Simulation summary

formula, space group, case, functional, result, experiment
hafnium iron carbide HfFe2C, No. 225, -, MACE-MPA-0 (machine-learned potential), elastic stiffness c11 179.0 GPa; elastic stiffness c12 143.2 GPa; elastic stiffness c44 -242.8 GPa, -
gallium aluminum arsenide Ga2AlAs3, No. 9, -, GFN1-xTB (tight binding), bulk modulus B0 59 GPa, -
CdIn2Se2Te2, C2, -1.5% uniaxial strain along [100], PBEsol+D3(BJ), electron effective mass m* 0.08 m₀, -
Bi2Al2As3Cl3, -, atomically thin sheet, optB86b-vdW, calculated band gap 0.91 eV, -
pyrochlore La2Ti2O7, -, biaxially strained by +3% in the (001) plane, r²SCAN, mean atomic volume 13.3 A^3/atom, unstrained La2Ti2O7 (P21): volume = 12.65 Å³/atom (diffraction)
manganese telluride MnTe, No. 194, biaxially strained by +3.6% in the (0001) plane, LDA, mean atomic volume 22.3 A^3/atom, unstrained MnTe (Fm-3m): volume = 26.73 Å³/atom (diffraction)
W3Mo, C2/m, Immm order, PET-OMAD-S (machine-learned potential), mean atomic volume 15.6 A^3/atom, -
vanadium molybdenum nitride VMoN2, No. 166, -, LDA, electronic density of states near the Fermi level (within about 0.2 eV) 0.798 states/eV per atom; Fermi-surface average of vF 4.163 10⁵ m/s, -
tungsten sulfide WS2, No. 194, constrained to the WSe2 lattice, rev-vdW-DF2, elastic stiffness c33 9.56 GPa; elastic stiffness c44 8.52 GPa; Poisson's ratio (Voigt–Reuss–Hill average) 0.141, -
strontium titanium tin oxide SrTi2SnO6, No. 123, at a pressure of 4.5 GPa, PBEsol, calculated smallest valence-to-conduction band gap at the same k-point 1.568 eV, -
Si3CGe2, No. 44, "+2% [010] uniaxial strain, lateral dimensions fixed", PBE, electronic density of states near the Fermi level (within about 0.2 eV) 0.087 states/eV per atom; elastic strain energy 4.485 meV per atom; tension-positive uniaxial stress 4.207 GPa, -
ruthenium cobalt nickel silicide RuCo2Ni2Si10, No. 107, biaxially strained by -1.5% in the (001) plane, PBEsol, strain component in the direction normal to (001) 1.985 %, -